Within GGA-PBEsol, intermetallic Ni2PtPd (C2/m) (-3% equibiaxial strain in (001), other strain components zero) is found to have a magnetic moment per atom of 0.49 μB per atom.

GeSiO4 (Cmmm) (-3% biaxial strain in the (001) plane) was studied in GGA-PBEsol (remark: without LO-TO splitting), where its highest optical phonon frequency at Γ equals 936 1/cm.

SnSiC2 (P63mc) was studied in PET-OMat-S (machine-learned potential) (remark: without LO-TO splitting), where its highest optical phonon frequency at Γ equals 859 1/cm.

cobalt tungsten phosphide (CoWP) (Pnma) (biaxial ε∥ = -2.4%, (001) plane) was studied in PET-OMat-S (machine-learned potential), where its volume per atom equals 11.9 Å3/atom.

Within GGA-PBE, GaInAsSb (R3m) is found to have a volume per atom of 29.8 Å3/atom.

platinum nickel tin silicide (PtNi3Sn2Si2) (Pm) was studied in GGA-PBEsol, where its calculated band gap Eg equals 0.00 eV.

nickel cobalt silicide (NiCo3Si4) (R3) was studied in GGA-PBE, where its formation energy per atom equals -0.57 eV/atom.

Within LDA, Pd2Ga (P-62m) (on the lattice of Ag2Ga) is found to have a mean density of states in a window of roughly ±0.2 eV centred on EF of 0.461 states/eV per atom.

cadmium zinc selenide (Cd3ZnSe4) (P3m1) (biaxial ε∥ = -2.25%, (0001) plane) was studied in Stillinger-Weber (force field), where its volume per atom equals 25.5 Å3/atom.

GeSi2N4 (Pm) (biaxial ε∥ = -2.4%, (100) plane) was studied in GFN1-xTB (tight binding), where its average electron effective mass equals 1.15 m_e.

Li2Fe3TeO8 (P63mc) (at 1.5 GPa) was studied in GGA-PBE, where its relative volume variation equals -1.426 %.

Within PET-OMat-S (machine-learned potential), lithium hafnium iridium boride (Li3Hf2Ir3B) (R3m) is found to have a formation energy per atom of -0.46 eV/atom.

AlB2N3 (P63mc) was studied in PET-MAD-S 1.6 (machine-learned potential), where its volume per atom equals 7.4 Å3/atom.

magnesium cadmium zinc selenide (Mg2CdZn2Se5) (Imm2) was studied in GGA-PBEsol, where its formation energy per atom equals -0.86 eV/atom.

Within r²SCAN, alpha-sodium disulfide (P-62m) is found to have a density of 2.075 g/cm³, a mean nearest-neighbour distance of 2.496 Å, a lattice parameter a of 7.551 Å, a lattice parameter c of 5.352 Å and a shortest Na–X distance (X any atom) of 2.822 Å. As measured, it has a density of 2.01 g/cm³ (α, Na2O2 type) and a = 7.629, c = 5.394 Å (X-ray rotation and powder photographs).

Within GGA-PBEsol, CuAu-ordered Ga2PAs is found to have a B0 of 79 GPa.

Within GGA-PBE, Hg2STe (P3m1) (+1% uniaxial strain along [0001]) is found to have a strain energy Es of 0.530 meV per atom and a uniaxial stress (tension positive) of 0.538 GPa.

Within GGA-PBE, cubic BaCl2 (Fm-3m) is found to have a G_VRH of 11.64 GPa, a Hill-averaged Young's modulus of 30.81 GPa, a C11 of 50.75 GPa, a C12 of 18.29 GPa and a C44 of 9.30 GPa.

Within Stillinger-Weber (force field), mercury zinc sulfide (HgZn4S5) (R3m) is found to have a volume per atom of 20.8 Å3/atom.

Within GGA-PBE, intermetallic MoW (P4/mmm) (remark: doubtful) is found to have a mean density of states in a window of roughly ±0.2 eV centred on EF of 0.905 states/eV per atom.

alpha-germanium telluride (R3m) (+1.6% equibiaxial strain in (11-20), other strain components zero) was studied in PBE+SOC, where its calculated minimum direct band gap equals 0.590 eV.

Within vdW-DF-cx, K5Cl4I (R-3m) (under an applied pressure of 4 GPa) is found to have a volume per atom of 28.5 Å3/atom.

Within RPBE, Si3P4 (P63/m) (under an applied pressure of 2 GPa) (remark: doubtful: so small a gap may close between the k-points) is found to have a calculated band gap Eg of 0.06 eV.

ZrNb2MoN4 (P2/m) (-0.8% uniaxial strain along [010]) was studied in GGA-PBEsol, where its volume per atom equals 10.7 Å3/atom.

Within GGA-PBEsol, vanadium tantalum oxide (VTaO4) (I-4m2) (ferromagnetic (110) planes stacked antiferromagnetically) is found to have a largest atomic spin magnetic moment of 1.489 Bohr magnetons and a ΔE with respect to the FM-initialized state of 128.2 meV per V atom.

Within rev-vdW-DF2, SiTeI2 (C2/m) (remark: doubtful) is found to have a mean density of states in a window of roughly ±0.2 eV centred on EF of 0.285 states/eV per atom.

B4NSb3 (Pmm2) was studied in GGA-PBE, where its formation energy per atom equals 0.53 eV/atom.

Mo (Im-3m) (+0.8% biaxial strain in the (001) plane) was studied in GGA-PBE, where its volume per atom equals 15.9 Å3/atom. Experimentally, unstrained Mo (Im-3m) has a volume of 15.58 Å³/atom (diffraction).

Within PBE+D3(BJ), 2H epsilon-gallium selenide (uniaxial ε_[11-20] = +2.4%, ε⊥ = 0) is found to have a strain energy Es of 3.591 meV per atom and a uniaxial stress (tension positive) of 2.076 GPa.

PtPdSe2S2 (P-1) was studied in rev-vdW-DF2 (remark: doubtful: the gap is so narrow that the bands may be inverted), where its mh* (harmonic average over directions) equals 0.697 m_e.

Within LDA+U, strontium cerium aluminum oxide (SrCeAlO4) (I4mm) is found to have a magnetic moment per atom of 0.14 μB per atom.

Within GGA-PBEsol, indium gallium antimonide (In3Ga2Sb5) (R3m) (biaxial ε∥ = -1.5%, (0001) plane) is found to have a lattice parameter a of 4.429 Å, a lattice parameter c of 55.68 Å, a density of 5.754 g/cm³, a mean nearest-neighbour distance of 2.703 Å, a shortest In–neighbor distance in the first coordination shell of 2.766 Å and a first-shell In bond distance (max.) of 2.817 Å.